DFT-PBEsol gives Ta<sub>2</sub>Mn (space group I4/mmm) an atomic volume of 15.2 Å³/atom.

DFT-PBEsol predicts that MgCN2 (space group P63/mmc) has an atomic volume of 10.8 Å³/atom.

DFT-r2SCAN predicts that Li<sub>3</sub>VO<sub>4</sub> (space group P-43m) has an atomic volume of 10.5 Å³/atom. In experiments on Li3VO4 (Pmn21), the volume is 10.65 Å³/atom (diffraction).

DFT-PBEsol predicts that Ba<sub>3</sub>PbTa<sub>2</sub>O<sub>9</sub> (space group P-3m1) has an atomic volume of 15.7 Å³/atom.

DFT-PBEsol gives CdMg<sub>2</sub>S<sub>3</sub> (space group Cc) an atomic volume of 23.2 Å³/atom.

optPBE-vdW predicts that Cd<sub>3</sub>Zn<sub>2</sub>S<sub>4</sub>Te (space group Imm2) has an atomic volume of 25.4 Å³/atom.

DFT-PBEsol gives Ca<sub>2</sub>RhAl<sub>3</sub> (space group R-3m) an atomic volume of 19.2 Å³/atom.

r2SCAN+rVV10 predicts that Co<sub>2</sub>ZrGe<sub>2</sub> (space group I4/mmm) (ε<sub>biax</sub> = +0.8% in the (110) plane) has an atomic volume of 14.4 Å³/atom.

PET-OMAD-S (machine-learned potential) gives Y3Ag2 (space group Cmmm) an atomic volume of 25.4 Å³/atom.

DFT-PBEsol gives RuGa2 (space group Fddd) an atomic volume of 13.9 Å³/atom.

DFT-HSE06 gives Zn<sub>4</sub>Al (space group C2/m) an atomic volume of 15.6 Å³/atom.

DFT-HSE06 gives GeSe2 (space group I41/amd) an atomic volume of 21.3 Å³/atom.